Computed values

HSE06 run on Ag₆AsO₈Sb (P23, cubic) (remark: doubtful) finished: theoretical band gap = 1.0 eV
HSE06 run on AsInN₂Ti₄ (P6̄m2, hexagonal) finished: density of states within about 0.2 eV of the Fermi level = 0.357 states/eV per atom
HSE06 run on Bi₂SnTe (I4̄2d, tetragonal) finished: theoretical band gap = 0.0 eV
PBEsol run on Cr3Si-type trimolybdenum silicide, constrained to the Mo₃Al lattice finished: mean distance to the nearest neighbour = 2.534 Å, mean distance from the Si site to its 12 nearest neighbours = 2.752 Å
r2SCAN+SOC run on SSe₃Zn₄ (P3m1, trigonal), ε_biax = -1.5% in the (0001) plane finished: volume = 21 Å³/atom
r²SCAN run on AgAs₄BaLi₃Sr₃ (Cm, monoclinic) finished: longitudinal speed of sound in a polycrystal = 4.421 km/s, transverse speed of sound in a polycrystal = 2.720 km/s, elastic Debye temperature = 306.0 K
PBEsol run on tetragonal perovskite strontium hafnate, +4.5% equibiaxial strain in (100), other strain components zero finished: theoretical smallest direct gap = 3.641 eV; vs experiment: SrHfO3 (Pnma): band gap 6.1 eV (film, spectroscopic ellipsometry)
PBEsol run on LaSiZn₃ (I4mm, tetragonal) finished: volume = 18 Å³/atom
PET-MAD-S 1.6 (machine-learned potential) run on GeSi₃ (Cm, monoclinic) finished: volume = 21 Å³/atom
HSE06 run on TiAl3-type Pd3In (I4/mmm), -1% biaxial strain in the (110) plane (remark: without LO-TO splitting) finished: highest zone-center phonon frequency = 204 cm-1
LMBJ run on AsBa₂O₃S₃Sc (Fmm2, orthorhombic) finished: theoretical band gap = 2.0 eV
r2SCAN+D3(BJ)-ATM run on strontium thiogallate (SrGa₂S₄) (I422, tetragonal) finished: static dielectric constant = 9; vs experiment: SrGa2S4 (orthorhombic, Fddd): static permittivity 14